First-principles data

crystal & symmetry & system & method & remark & enthalpy of formation [eV/atom] & measured \\
\hline
Cl6 Li2 Re1 & P$\bar{3}$1m, No. 162 & - & DFT (LDA) & not the ground state; doubtful: it includes the strain energy of another functional's geometry & -1.33 & - \\
Co5PtCu & I4mm & - & DFT (r2SCAN) & doubtful: it includes the strain energy of another functional's geometry & 0.03 & - \\
Al1 Au2 Ba1 Sn1 & P4/nmm, No. 129 & - & rSCAN & doubtful: it includes the strain energy of another functional's geometry & -0.64 & - \\
C$_{12}$H$_{18}$Cd$_{2}$Cl$_{4}$N$_{6}$Te$_{2}$ & P$\bar{1}$, No. 2 & - & DFT (LDA) & - & -0.33 & - \\
Ge1 Nb1 Zn2 & P4/mmm, No. 123 & - & MS-B86bl & - & -0.15 & - \\
Hf4WN4 & I4/m & - & DFT (PBEsol) & - & -1.61 & - \\
Ag1 Co1 Sn6 & R$\bar{3}$, No. 148 & - & DFT (LDA) & - & 0.12 & - \\
Al1 As3 In2 & P$\bar{3}$m1, No. 164 & - & PET-OMAD-S (machine-learned potential) & - & -0.10 & - \\
Cu1 Mn7 N2 & P4/mmm, No. 123 & - & SevenNet-l3i5 (machine-learned potential) & - & -0.18 & - \\
barium rhodate & P6$_{3}$/mmc, No. 194 & - & DFT (r2SCAN) & - & -1.90 & - \\
CsRbCu4As2 & Pmm2 & - & DFT (r2SCAN) & doubtful: it includes the strain energy of another functional's geometry & -0.21 & - \\
Mo1 Nb1 Te4 & Amm2, No. 38 & - & hybrid DFT (HSE06) & doubtful: it includes the strain energy of another functional's geometry & -0.43 & - \\
Ag1 I1 Mg2 O6 & R3, No. 146 & ordered R3 structure with 62% unlike-atom pairs & hybrid DFT (HSE06) & doubtful: it includes the strain energy of another functional's geometry & -1.17 & - \\
Ga2TeS & P-6m2 & P3m1 order with 0% unlike pairs & DFT (LDA) & doubtful: it includes the strain energy of another functional's geometry & -0.44 & - \\
C1 Hf2 Mg1 & R3m, No. 160 & - & SevenNet-0 (machine-learned potential) & - & -0.56 & - \\
Nb1 O12 P6 & R$\bar{3}$, No. 148 & - & SevenNet-l3i5 (machine-learned potential) & - & -1.78 & - \\
Al2 Ir3 Rh3 & Pmmm, No. 47 & - & DFT (PBEsol) & - & -0.39 & - \\
Ir1 Ti5 & P4/mmm, No. 123 & - & PET-OMAD-S (machine-learned potential) & - & -0.31 & - \\
Ag1 Sb1 Sr2 & Fm$\bar{3}$m, No. 225 & - & WC & - & -0.71 & - \\
Ga3 Ge2 Ru1 Y3 & P$\bar{6}$2m, No. 189 & - & PET-MAD-S 1.6 (machine-learned potential) & - & -0.84 & - \\
Co1 Fe5 Ge1 Mn1 & P2/m, No. 10 & ordered P2/m structure with 29% unlike-atom pairs & hybrid DFT (HSE06) & doubtful: it includes the strain energy of another functional's geometry & 0.10 & - \\
YSn2 & P6/mmm & - & SevenNet-0 (machine-learned potential) & doubtful: it relaxed to a cell whose proportions differ from the given one's by over 8% & -0.41 & YSn2 (Cmcm): formation enthalpy -194.5 kJ/mol (direct isoperibol calorimetry) \\
divanadium nitride & P4$_{2}$/mnm, No. 136 & - & RPA@r²SCAN & - & -0.88 & V2N (P-31m): formation enthalpy -264.5 kJ/mol (298 K) \\
B20 rhodium monogermanide & P2$_{1}$3, No. 198 & - & SevenNet-l3i5 (machine-learned potential) & - & -0.53 & RhGe (Pnma): formation enthalpy -0.5897 eV/atom (direct synthesis calorimetry) \\